Calculations on the (110) surface of CdIn (P4/nmm) (4.5 Å film) with PBE+D3 (remark: doubtful: the k-mesh, or the interpolation on it, may be too coarse) yield an average DOS within approximately ±0.2 eV of the Fermi level of 0.695 states/eV per atom. Calculations on orthorhombic CrSb2 (Pnnm) with PBEsol yield an average DOS within approximately ±0.2 eV of the Fermi level of 0.557 states/eV per atom, an electron spin polarization in an energy window around EF of -92.50 % and a maximum site-projected spin moment of 2.009 μB. In the lab, it shows an ordered moment of 1.94 μB (marcasite, for Cr, neutron diffraction). Calculations on a (11-20)-oriented surface of WC-type NbN (7.4 Å film) with PW91 yield an average DOS within approximately ±0.2 eV of the Fermi level of 0.569 states/eV per atom. With PBEsol, we obtain for a (1 0 0)-oriented surface of tetragonal EuMnCoAs2 (I-4m2) (7.9 Å film) (remark: doubtful) an average DOS within approximately ±0.2 eV of the Fermi level of 1.246 states/eV per atom and an electron spin polarization in an energy window around EF of 23.04 %. With PBEsol, we obtain for a (10-10)-oriented surface of trigonal ordered Ta0.5Nb0.5C (P-3m1) (13.5 Å film) (remark: doubtful) an average DOS within approximately ±0.2 eV of the Fermi level of 0.458 states/eV per atom. With PBE, we obtain for a (1 0 0)-oriented surface of ε-Au3In (4.7 Å film) an average DOS within approximately ±0.2 eV of the Fermi level of 0.381 states/eV per atom. With PBEsol, we obtain for a (11-20)-oriented surface of hexagonal MnCo (P-6m2) (3.7 Å film) (remark: doubtful) an average DOS within approximately ±0.2 eV of the Fermi level of 2.263 states/eV per atom. With rev-vdW-DF2, we obtain for a sheet of monoclinic HfVSe4 (C2/m) (2 layers) an average DOS within approximately ±0.2 eV of the Fermi level of 0.469 states/eV per atom, an electron spin polarization in an energy window around EF of 77.09 % and a maximum site-projected spin moment of 1.187 μB. Calculations on trigonal ZrTe2 (P-3m1) with LDA yield an average DOS within approximately ±0.2 eV of the Fermi level of 0.334 states/eV per atom and a mean Fermi velocity ⟨vF⟩ of 5.468 10⁵ m/s. Calculations on orthorhombic ZrGe2 (Cmcm) with MS2 yield an average DOS within approximately ±0.2 eV of the Fermi level of 0.244 states/eV per atom. With PBE, we obtain for orthorhombic ZrTiN (Pmn21) an average DOS within approximately ±0.2 eV of the Fermi level of 0.498 states/eV per atom. Calculations on a (110) film of CrCo (about 9 Å thick ({100} on the underlying cubic axes), with W for the outermost Cr) with PBE yield an average DOS within approximately ±0.2 eV of the Fermi level of 1.156 states/eV per atom.